First-principles data

CsPH2 (Amm2)
functional: DD-RSH-CAM with spin-orbit coupling
calculated excess of the least direct gap over the band gap by DD-RSH-CAM: 0.32 eV

barium sulfide Ba2S3 (I4_1md, #109)
functional: DFT-r2SCAN
density: 4.22 g/cm³
energy above competing phases: 49 meV/atom
cohesive energy: 4.51 eV/atom
lab value: density = 4.13 g/cm³ (single crystal, X-ray density, X-ray diffraction)

WBeB (P63/mmc)
functional: DFT-PBE
density: 12.06 g/cm³
energy above competing phases: 34 meV/atom
cohesive energy: 6.41 eV/atom
states at Fermi level: 0.27 per eV per atom

Bi2Ge2Po2Te3 (P3m1, #156)
functional: DFT-HSE06
calculated least direct gap: 0.63 eV

CsRbPtP2 (Cmcm)
functional: DFT-r2SCAN
energy of formation: -0.66 eV/atom

rubidium sodium chromium sulfide Rb2NaCrS4 (Fddd, #70)
functional: DFT-r2SCAN
energy of formation: -1.09 eV/atom

BeGeF4 (P4/n, #85)
functional: r2SCAN+rVV10
density: 3.66 g/cm³
cohesive energy: 4.71 eV/atom

CrZn intermetallic (P4/mmm, #123)
functional: DFT-PBE
net moment: 0.00 μB/atom

SrP2O6 (Pc, #7)
functional: DFT-r2SCAN
volume: 13.6 Å³/atom
lab value: SrP2O6 (P21/c): volume = 13.76 Å³/atom (diffraction)

barium nickel phosphide BaNi5P3 (Cmcm, #63)
functional: DFT-r2SCAN
density: 6.91 g/cm³
energy above competing phases: 43 meV/atom
cohesive energy: 4.66 eV/atom
states at Fermi level: 0.55 per eV per atom

manganese oxide MnO (Pmn2_1, #31)
functional: PBE+U
volume: 14.5 Å³/atom
lab value: MnO (Fm-3m): volume = 10.97 Å³/atom (diffraction)

GdOF (I4/m, #87)
functional: DFT-r2SCAN
volume: 20.9 Å³/atom